First-principles data

Within HSE06, KTlIn2TeSe3 (P4/mbm) is found to have a calculated electronic band gap of 1.62 eV. lanthanum yttrium oxide (LaY3O6) (Ia-3) was studied in HSE06, where its calculated electronic band gap equals 5.51 eV. Within HSE06, Pt7I2Br12 (Cmce) is found to have a calculated electronic band gap of 0.62 eV. lithium erbium selenide (LiErSe2) (R-3m) was studied in r²SCAN (remark: 4f levels left out), where its calculated electronic band gap equals 2.03 eV. defect chalcopyrite CdGa2Te4 (I-4) was studied in DD-RSH-CAM with spin-orbit coupling, where its calculated electronic band gap equals 1.91 eV. Within r²SCAN, magnesium hafnium zirconium nitride (MgHf2ZrN4) (I4/mmm) is found to have a calculated electronic band gap of 0.00 eV. Within an optimally tuned hybrid, AlSi4C4N (R3m) is found to have a calculated electronic band gap of 1.38 eV. Within r2SCAN+rVV10, BiIr2Te3 (P-3m1) is found to have a calculated electronic band gap of 0.00 eV. TiBi4 (P4/mcc) was studied in r2SCAN+rVV10, where its calculated electronic band gap equals 0.00 eV. In experiments on HgSO4 (Pmn21), the band gap is 4.13 eV (298 K, UV-Vis-NIR transmittance). HgSO4 (Cmcm) was studied in HSE06, where its calculated electronic band gap equals 3.06 eV. barium gold arsenide (Ba2AuAs) (Cmcm) was studied in HSE06, where its calculated electronic band gap equals 0.00 eV. CaZnGaSi5As2 (P-3m1) was studied in HSE06, where its calculated electronic band gap equals 0.98 eV. platinum uranium sulfide (Pt2US4) (I41/a) was studied in r²SCAN, where its calculated electronic band gap equals 0.61 eV. Within GW (G0W0@r2SCAN), LiHoSe2 (R-3m) (start: r²SCAN) (remark: 4f levels left out) is found to have a calculated electronic band gap of 3.03 eV. Experimentally, NiMnO3 (rhombohedral, R-3) has a band gap of 2.2 eV (nanostructure, UV-visible absorption). NiMnO3 (Pnma) was studied in r2SCAN+U, where its calculated electronic band gap equals 0.93 eV. Within HSE06, lead bismuth telluride (Pb3Bi2Te6) (P3112) is found to have a calculated electronic band gap of 1.03 eV.